Calculated properties

Sr6AlZr2Ge2TaO18 (100) [I4/m, no. 87] was studied in r2SCAN, where its surface energy equals 1.42 J m-2.

Ba3VSe5 [I4/mcm, no. 140] was studied in r2SCAN+rVV10, where its heat of formation equals -1.88 eV/atom.

Within HSE06, Ba2InAs2F [P42/mcm] is found to have a theoretical E_g of 1.98 eV.

Within r2SCAN, La8Bi7IO32 [P1] is found to have a G of 46 GPa and an elastic modulus of 122 GPa.

Na4IrPt6Ga6 (411) [Im-3m, no. 229] was studied in r2SCAN, where its surface energy equals 1.03 J m-2.

Within r2SCAN, Mn2FeCo3Si2 [Pn-3m, no. 224] is found to have a bulk modulus B of 240 GPa.

CsLi2Bi [R-3m, no. 166] was studied in r2SCAN+rVV10, where its calculated density equals 4.46 g cm⁻³, its decomposition energy (negative if stable) equals 76 meV/atom, its cohesive energy E_c equals 2.18 eV/atom and its DOS at the Fermi level equals 0.01 per eV per atom.

Within r2SCAN+rVV10, TaMoTe3I [Pmna, no. 53] is found to have a G of 28 GPa and an elastic modulus of 68 GPa.

Ti2TaC3 [P-3m1] was studied in r2SCAN, where its G equals 217 GPa and its elastic modulus equals 520 GPa.

Within a learned potential, on slabs that it relaxed and DFT didn't, L12 TiCo3 [Pm-3m] is found to have an area-weighted surface energy of the Wulff shape (MLIP-relaxed slabs, no DFT relaxation) of 2.81 J m-2, a fractional contribution of the dominant facet family to the Wulff surface area, using MLFF-relaxed rather than DFT-relaxed slabs of 30 %, a flatness of the Wulff construction from slabs optimized with a machine-learned interatomic potential and not with DFT of 1, an elongation of the equilibrium crystal shape from slabs relaxed with a machine-learned potential rather than DFT of 1 and a Wulff shape sphericity (MLIP-relaxed slabs, no DFT relaxation) of 0.98.

Within r2SCAN, K2Na3 [P42/mnm, no. 136] is found to have a heat of formation of 0.04 eV/atom.

Within r2SCAN, Zr6Pd16In7 (100) [Fm-3m, no. 225] is found to have a surface energy of 1.33 J m-2.

Within r2SCAN+rVV10, LiGdZn2N16H32Cl8 [P2/m, no. 10] is found to have a theoretical E_g of 3.29 eV.

Within r2SCAN, AgAsO3 [Pnn2, no. 34] is found to have an atomic volume of 11.3 A^3/atom. Experiment gives AgAsO3 (Pca21) a volume of 13.57 Å³/atom (diffraction).

The (001) surface of Ag2HgI4 [P2/m] was studied in r2SCAN+rVV10, where its surface energy equals 0.11 J m-2.

PdIn3 [Cmcm, no. 63] was studied in r2SCAN, where its theoretical E_g equals 0.00 eV.

Cs2La6Ge5Se7 [P1, no. 1] was studied in r2SCAN, where its heat of formation equals -1.53 eV/atom.

Within r2SCAN, NbW3C4 [P63/mmc] is found to have an atomic volume of 10.6 A^3/atom.

Ta7PtB8 [Pmmm, no. 47] was studied in r2SCAN, where its atomic volume equals 11.1 A^3/atom.

Mg2Ti3N2 [P-3m1] was studied in r2SCAN, where its bulk modulus B equals 107 GPa.

MnIn15Te7Se16Cl [Cm, no. 8] was studied in r2SCAN+rVV10, where its atomic volume equals 33.8 A^3/atom.

Within r2SCAN, IrPd6Au2Zn9 [Cmmm, no. 65] is found to have a bulk modulus B of 159 GPa.

Within the study of a defect in DD-RSH-CAM (with r2SCAN's lattice and size correction), a H_i center in double perovskite Ca3WO6 is found to have a H_i donor transition level below the CBM, calculated with DD-RSH-CAM of 1.38 eV, a defect acceptor level above the VBM (DD-RSH-CAM) of 5.80 eV, a deepest defect level from the nearest band edge (DD-RSH-CAM) of 1.38 eV and a DD-RSH-CAM defect formation energy of the +1 hydrogen interstitial at the valence band edge (relative to gaseous H2) of -3.38 eV.

Within r2SCANh, Sr16Ag2Zr3Ti11O46(O2) [P1, no. 1] is found to have a theoretical E_g of 2.25 eV.